According to r²SCAN, the (1 0 0) face of cubic NiFe3 [No. 223] has a specific surface energy of 2.39 J/m².
At the strained cells' levels (r²SCAN, without spin-orbit coupling) level, hexagonal BePo [No. 186] (temperature: 900, bands: hse06, carriers: electrons, doping: 19) shows an electron deformation potential of 2.6 eV.
According to HSE06+D3, rhombohedral Bi2SF4 [No. 166] has a computed minimum direct band gap of 3.67 eV, a density ρ of 8.52 g/cm3 and a signed distance to the hull of all other phases (positive above) of 79 meV per atom.
At the Eliashberg theory (on r²SCAN's linear response, with PBEsol's spin-orbit correction) level, Hf6ON2 [P-31m] shows a linear specific heat coefficient γ_el (r2SCAN, incl. any SOC correction) of 22.45 mJ/(mol K²), an anisotropic Eliashberg Tc with the r2SCAN functional (incl. SOC correction, if any) of 4.2 K, a total EPC strength of 0.63, a r2SCAN superconducting transition temperature from isotropic Eliashberg theory including any spin-orbit correction of 3.7 K, a relative spread of the superconducting gap over the Fermi surface (r2SCAN, with any SOC correction) of 44 % and a clean-limit London penetration depth (r2SCAN, with any spin-orbit correction) of 108 nm.
According to r²SCAN+rVV10, cubic InAgAc2 [No. 225] has a density ρ of 8.61 g/cm3, a signed distance to the hull of all other phases (positive above) of 22 meV per atom, a cohesive energy E_c of 3.77 eV atom⁻¹ and a N(E_F) of 0.64 per eV per atom.
According to r²SCAN, LiScTi2O6 [R3] (temperature: 300) has a lattice contribution to the c-axis thermal conductivity at 300 K from Boltzmann transport theory at the r2SCAN level of 4.93 W/m-K.
At the r²SCAN+rVV10 level, orthorhombic GeS [No. 63] shows a volume of 23.9 Å³/atom. Measurements on GeS (Pnma) find a volume of 20.54 Å³/atom (diffraction).
At the r²SCANh level, tetragonal TaCu3Te4 [No. 111] shows a ΔH_f of -0.31 eV atom⁻¹.
According to Boltzmann equation in r²SCAN, with Ca's mass set to 112, triclinic Mo2CaO4 [No. 2] (temperature: 300, mass of: Ca, mass: 112.0) has a share of κ_lat due to interband phonon tunnelling at 300 K (r2SCAN, Boltzmann equation, mass substitution on one element) of 1.11 %, a four-phonon contribution to the total scattering rate of heat-carrying phonons at 300 K with one element's mass modified (BTE, r2SCAN) of 3.0 %, a mean free path above which phonons carry half of the heat at 300 K (Boltzmann transport equation, r²SCAN, altered mass for one element) of 64.9 nm, a κ_L along a at 300 K (BTE, r2SCAN, one element's mass modified) of 16.27 W/m-K, a κ_L along b at 300 K (r2SCAN, phonon BTE, modified mass for one element) of 16.13 W/m-K and a κ_L along c at 300 K (r2SCAN BTE, mass of one atomic species changed) of 12.18 W/m-K.
At the r²SCAN level, orthorhombic NbMg2O2F3 [No. 31] shows a ΔH_f of -3.35 eV atom⁻¹.
At the r²SCAN level, hexagonal Ga2Rh3Na [No. 191] shows a bulk elastic modulus of 128 GPa.
According to r²SCAN, monoclinic Mo4Ta2C3N3 [No. 8] has an elastic shear modulus of 263 GPa and a modulus of elasticity in tension of 636 GPa.
At the PBEsol level, the (10-11) face of hexagonal Pb3Tm5Ge [No. 193] shows a WF of 3.48 eV.
At the HSE06 level, orthorhombic PtCa2Si [No. 63] shows a ΔH_f of -0.80 eV atom⁻¹.
According to r²SCAN, the (101) surface of PtZn4 [I4/m] has a WF of 4.22 eV.
At the r²SCAN level, the (1 1 -1) face of monoclinic CuSi2P3 [No. 9] (remark: may be polar) shows a specific surface energy of 1.02 J/m².